{"compound": "Y5CS4", "space_group": "I4/mmm, no. 139", "method": "r²SCAN", "volume per atom [Å³ per atom]": 20.4}
{"compound": "K2In2As3", "space_group": "P2_1/c, no. 14", "method": "r2SCAN+rVV10", "volume per atom [Å³ per atom]": 28.9, "lab value": "volume 28.87 Å³/atom (diffraction)"}
{"compound": "PbCdMn2Br8", "space_group": "P2/m", "method": "r2SCAN+U+rVV10", "volume per atom [Å³ per atom]": 29.2}
{"compound": "Sc3MgHf", "space_group": "P21/m", "method": "r²SCAN", "volume per atom [Å³ per atom]": 23.7}
{"compound": "BaPdPbSn2", "space_group": "I4mm, no. 107", "method": "r²SCAN", "volume per atom [Å³ per atom]": 28.2}
{"compound": "Hf3RhN", "space_group": "Cmcm, no. 63", "method": "r²SCAN", "volume per atom [Å³ per atom]": 16.2}
{"compound": "CaLa2MoO6", "space_group": "P2_1/c, no. 14", "method": "r2SCAN+U", "volume per atom [Å³ per atom]": 14.1}
{"compound": "In2Bi", "space_group": "I4/mmm, no. 139", "method": "r2SCAN+rVV10", "volume per atom [Å³ per atom]": 28.0}
{"compound": "Ag3Ga2Sn", "space_group": "Cmcm, no. 63", "method": "r²SCAN", "volume per atom [Å³ per atom]": 19.4}
{"compound": "Li2CaGdF8", "space_group": "I-4", "method": "r²SCAN", "volume per atom [Å³ per atom]": 12.2}
{"compound": "Sr2UHfN4", "space_group": "P2/m", "method": "r²SCAN", "volume per atom [Å³ per atom]": 15.3}
{"compound": "Mg2Cu2In", "space_group": "P4/mbm, no. 127", "method": "r²SCAN", "volume per atom [Å³ per atom]": 17.2}
{"compound": "K3NdAc2Te6", "space_group": "C2/m, no. 12", "method": "r2SCAN+rVV10", "volume per atom [Å³ per atom]": 39.5}
{"compound": "C12H12F4I2N2", "space_group": "P-1, no. 2", "method": "r2SCAN+rVV10", "volume per atom [Å³ per atom]": 11.4}
{"compound": "La2SiTe", "space_group": "P4/mmm", "method": "r2SCAN+rVV10", "volume per atom [Å³ per atom]": 32.0}
{"compound": "Cs3SrCd2F9", "space_group": "P-3m1, no. 164", "method": "r²SCAN", "volume per atom [Å³ per atom]": 19.1}
{"compound": "Fe3NiIr4", "space_group": "I4/mmm, no. 139", "method": "r²SCAN", "volume per atom [Å³ per atom]": 13.1}
{"compound": "Cs4Re6S13", "space_group": "C2/c", "method": "r2SCAN+rVV10", "volume per atom [Å³ per atom]": 24.9, "lab value": "volume 25.29 Å³/atom (diffraction)"}
{"compound": "C8H14N2O9", "space_group": "P2_1, no. 4", "method": "r2SCAN+rVV10", "volume per atom [Å³ per atom]": 8.1}
{"compound": "CaCrB3O7", "space_group": "Cmme, no. 67", "method": "r2SCAN+U", "volume per atom [Å³ per atom]": 8.8}
{"compound": "Y3Rh2In3", "space_group": "P-62m, no. 189", "method": "r²SCAN", "volume per atom [Å³ per atom]": 22.8}
{"compound": "CoRuO4", "space_group": "P21/c", "method": "r2SCAN+U", "volume per atom [Å³ per atom]": 10.3}
{"compound": "MnPd8Pt2", "space_group": "C2/m", "method": "r²SCAN", "volume per atom [Å³ per atom]": 14.9}
{"compound": "Co2Rh2IrPt2", "space_group": "C2/m", "method": "r²SCAN", "volume per atom [Å³ per atom]": 13.7}